Simulation summary

compound	space group	functional	result	observed
Rb2CuInI6	P21/c	r²SCAN+rVV10	ΔHf -0.9 eV atom⁻¹	-
tetragonal Rb3Co4F12	#123	r2SCAN meta-GGA	net magnetization 0.0 μ_B/atom	-
fresnoite (Ba2TiSi2O8)	-	r2SCAN meta-GGA	volume per atom 15 Å^3/atom	volume = 14.54 Å³/atom (diffraction)
orthorhombic K3Sc3Ti2O10	#63	r²SCAN+rVV10	volume per atom 14 Å^3/atom	-
VRhAs	Pnma	r²SCAN linear response	magnon band width W_mag (linear-response method) 234 meV; θCW (linear response) -888 K; magnon velocity from linear response 76.8 km/s	-
tetragonal K2NiS2	#139	r²SCAN+rVV10	largest atomic magnetic moment 1.24 μ_B; saturation magnetisation μ_0M_s 0.00 T; FM stabilisation energy against the most favourable competing order -19 meV per magnetic atom	-
tetragonal Mg2SnS4	#82	r2SCAN meta-GGA	ΔHf -1.1 eV atom⁻¹	-
LaCu3Mn4O12	Im-3	PBEsol, at 300 K with vibrations	vibrationally corrected PBEsol equilibrium volume at room temperature 9.60 Å^3/atom	-
rhombohedral Mn5Al8	-	r2SCAN meta-GGA	net magnetization 0.0 μ_B/atom	-
ThClF3	Cmcm	HSE06 hybrid DFT	volume per atom 17 Å^3/atom	-
rhombohedral NaBiF6	#148	r2SCAN meta-GGA	mass density 4.58 g/cm^3; energy relative to the most stable decomposition products -79 meV/atom; cohesive energy of the solid 3.42 eV atom⁻¹	-
LaPdH3	P-6m2	r2SCAN meta-GGA	theoretical lowest direct bandgap 1.06 eV	-